Computed values

Q: What does r2SCAN give for pyrite-type SiN2?
A: The total magnetic moment per atom is 0.00 μ_B/atom.

Q: What does HSE06 give for Sr16ZrSn15O48 (No. 87)?
A: The total magnetic moment per atom is 0.00 μ_B/atom.

Q: What does r2SCAN+rVV10 give for lanthanum dititanate pyrochlore?
A: The total magnetic moment per atom is 0.00 μ_B/atom.

Task: estimate the r2SCAN result for MgZr2N (No. 166).
Answer: total magnetic moment per atom 0.00 μ_B/atom

Q: What does PBEsol give for HfPtSi (Pnma)?
A: The total magnetic moment per atom is 0.00 μ_B/atom.

Q: What does r2SCAN give for marcasite iron disulfide (No. 58)?
A: The total magnetic moment per atom is 0.00 μ_B/atom.

Q: What does r2SCAN+rVV10 give for Lu3AlO6 (No. 148)?
A: The total magnetic moment per atom is 0.00 μ_B/atom.

Q: What does PBEsol give for Sr2HoBiO6 (No. 14) (remark: 4f moments left out)?
A: The total magnetic moment per atom is 0.00 μ_B/atom.

Q: What does r2SCAN+rVV10 give for InSbSe (No. 55)?
A: The total magnetic moment per atom is 0.00 μ_B/atom.

Task: estimate the HSE06 result for NaGaSi2O6 clinopyroxene.
Answer: total magnetic moment per atom 0.00 μ_B/atom

Task: estimate the r2SCAN result for RhPd2 (No. 164).
Answer: total magnetic moment per atom 0.69 μ_B/atom

Task: estimate the r2SCAN result for NbMnP (No. 62).
Answer: total magnetic moment per atom 0.00 μ_B/atom

Q: What does r2SCAN+rVV10 give for Sr2TcO4 (No. 139)?
A: The total magnetic moment per atom is 0.00 μ_B/atom.

Q: What does r2SCAN+D4 give for SiTeS (No. 14)?
A: The total magnetic moment per atom is 0.00 μ_B/atom.

Task: estimate the r2SCAN result for Ti4GeN2 (Cmcm).
Answer: total magnetic moment per atom 0.00 μ_B/atom

Q: What does r2SCAN give for GdMg2Cu9 (P63/mmc) (remark: the magnetic order is undecided)?
A: The total magnetic moment per atom is 0.00 μ_B/atom.
When it is measured, the saturation moment per atom is 0.5833 μB (single crystal, in a saturating field, magnetisation isotherm).

Q: What does r2SCAN give for Hg2Ru2O7 (No. 227)?
A: The total magnetic moment per atom is 0.00 μ_B/atom.

Task: estimate the r2SCAN+rVV10 result for Mg3MnTe4 (No. 115).
Answer: total magnetic moment per atom 0.00 μ_B/atom

Task: estimate the r2SCAN result for InAl4Sb5 (Imm2).
Answer: total magnetic moment per atom 0.00 μ_B/atom

Q: What does r2SCAN give for CuAl5Se8 (No. 216)?
A: The total magnetic moment per atom is 0.00 μ_B/atom.

Q: What does r2SCAN give for TaSb3O8 (Pc)?
A: The total magnetic moment per atom is 0.00 μ_B/atom.

Q: What does r2SCAN+rVV10 give for Lu2CdSe4 (No. 227)?
A: The total magnetic moment per atom is 0.00 μ_B/atom.

Task: estimate the r2SCAN+rVV10 result for AgMgGaSe3 (No. 20).
Answer: total magnetic moment per atom 0.00 μ_B/atom

Q: What does r2SCAN give for cobalt titanate (No. 161)?
A: The total magnetic moment per atom is 0.00 μ_B/atom.

Task: estimate the r2SCAN result for Gd3CuO6 (No. 2).
Answer: total magnetic moment per atom 0.00 μ_B/atom

Q: What does HSE06 give for BaGa2As2O7 (R32)?
A: The total magnetic moment per atom is 0.00 μ_B/atom.

Task: estimate the r2SCAN result for Co3Pd5 (No. 123).
Answer: total magnetic moment per atom 0.98 μ_B/atom

Q: What does r2SCAN give for AcHf2N3 (P-3m1)?
A: The total magnetic moment per atom is 0.00 μ_B/atom.

Task: estimate the r2SCAN result for Pd6Au3Te (No. 11).
Answer: total magnetic moment per atom 0.00 μ_B/atom

Task: estimate the r2SCAN+rVV10 result for Tl2BeCl4 (No. 62).
Answer: total magnetic moment per atom 0.00 μ_B/atom

Task: estimate the r2SCAN+rVV10 result for Mg2Ag5Zn5 (No. 12).
Answer: total magnetic moment per atom 0.00 μ_B/atom

Task: estimate the r2SCAN+rVV10 result for La2ICl5 (No. 6).
Answer: total magnetic moment per atom 0.00 μ_B/atom